crystal & symmetry & case & method & result & experiment \\
\hline
MgAs$_{2}$ & I4$_{1}$22, No. 98 & - & r²SCAN+rVV10 & D$_{calc}$ 4.04 g/cm3; ΔE vs. competing phases 48 meV/atom; crystal binding energy relative to isolated atoms 3.06 eV atom⁻¹ & - \\
Hf$_{3}$BeN & Cmcm, No. 63 & - & r²SCAN & mean atomic volume 15 Å^3/atom & - \\
zinc-blende AlP & F-43m & (110) surface & r²SCAN+rVV10 & VBM depth below vacuum 6.0 eV & - \\
Pb$_{7}$Ni$_{8}$NbI$_{8}$O$_{48}$ & P1, No. 1 & - & HSE & theoretical band gap 1.8 eV & - \\
K2MgCl4 & I4/mmm & - & TDDFT on the F centre (PBE0, in an embedded cluster) & band-averaged optical absorption energy of the F centre calculated with TD-DFT 2.77 eV; TD-DFT energy of the lowest component of the F-centre absorption band 2.632 eV; TD-DFT splitting of the F-centre absorption band 0.21 eV & - \\
LaNiRuB2 & I-4m2 & - & r²SCAN & mean atomic volume 14 Å^3/atom & - \\
BiBe26Se27 & F-43m & - & r²SCAN & D$_{calc}$ 4.43 g/cm3; ΔE vs. competing phases 82 meV/atom; crystal binding energy relative to isolated atoms 3.97 eV atom⁻¹; DOS at the Fermi level 0.11 per eV per atom & - \\
Zn3Ta2O8 & C2/c & - & r²SCAN+rVV10 & theoretical minimum direct energy gap 4.25 eV & band gap 4.5 eV (powder, UV-Vis diffuse reflectance) \\
Sr2AgCd & Amm2 & - & r²SCAN+rVV10 & D$_{calc}$ 4.98 g/cm3; ΔE vs. competing phases 21 meV/atom; crystal binding energy relative to isolated atoms 2.37 eV atom⁻¹; DOS at the Fermi level 0.69 per eV per atom & - \\
NiSnP & P2$_{1}$/c, No. 14 & (100)-oriented surface, spin-unpolarized & r²SCAN & vacuum work function 4.0 eV & - \\
Ag$_{6}$GeO$_{4}$(SO$_{4}$) & I4$_{1}$/amd, No. 141 & element: O & r²SCAN & principal EFG component V$_{zz}$ at O 12.94 10²¹ V/m²; EFG asymmetry parameter η at O 0.05; ¹⁷O QCC 8.01 MHz; ¹⁷O ν$_{NQR}$ (highest-frequency line) 2.40 MHz & - \\
GeMoO$_{4}$ & C2/m, No. 12 & - & r²SCAN+U & bulk elastic modulus 238 GPa & - \\
GaAl3O6 & P-1 & Al on Ga's site & r²SCAN, against HSE06's band edges & donor ionisation energy (E$_{C}$ − E$_{D}$) 5.08 eV; distance of the deepest charge transition level from the closer band edge 0.68 eV & - \\
Ca$_{4}$(CN$_{2}$)N$_{2}$ & Pnma, No. 62 & - & r²SCAN & mean atomic volume 16 Å^3/atom & - \\
Ge4SiSe6 & Cc & Ga on Si's site & the study of a defect (r²SCAN+rVV10, against HSE06's band edges) & defect formation energy for a midgap Fermi level, minimized over the allowed atomic chemical potentials -0.30 eV & - \\
ScHf$_{6}$N$_{8}$ & Fm$\bar{3}$m, No. 225 & isolated Mn impurity & r²SCAN & ΔH$_{sol}$(Mn) -0.05 eV; E$_{sol}$(Mn) at the solubility limit -0.05 eV; V(cell with one Mn solute) − V(pristine cell) -4.1 Å^3 & - \\
MgNiIn4 & Cmcm & (021) surface, no spin & r²SCAN & vacuum work function 3.9 eV & - \\
ordered Mg$_{0.75}$Cd$_{0.25}$Te & P$\bar{4}$3m, No. 215 & - & DD-RSH-CAM with spin-orbit coupling & theoretical lowest direct band-to-band transition energy minus band gap in DD-RSH-CAM 0.00 eV & - \\
BaMn$_{2}$P$_{2}$ & I4/mmm, No. 139 & - & r²SCAN & bulk elastic modulus 55 GPa & - \\
KZnAs & P4/nmm, No. 129 & - & r²SCAN & E$_{form}$ -0.6 eV atom⁻¹ & - \\
RbLaW$_{2}$O$_{8}$ & C2/m, No. 12 & neutral oxygen-site vacancy ($\mathrm{V_{O}}$), oxygen chemical potential at its upper limit & r²SCAN & ΔE$_{f}$ 5.2 eV & - \\
Mo$_{2}$CoB$_{2}$ & Immm, No. 71 & (112)-oriented surface, spin-unpolarized & r²SCAN & E$_{surf}$ 3.2 J/m^2 & - \\
Ti$_{2}$InN MAX phase & - & (10$\bar{1}$0)-oriented surface & the study of adsorption in BEEF-vdW (on RPBE's structures) & standard deviation of the hydrogen adsorption energy over the BEEF-vdW ensemble 0.11 eV & - \\
RbUO$_{3}$Br & P2$_{1}$/m, No. 11 & (001)-oriented surface & r²SCAN+rVV10 & semi-local DFT electron affinity (EA) 5.19 eV; ionization energy (IE) calculated with a semilocal XC functional 7.31 eV & - \\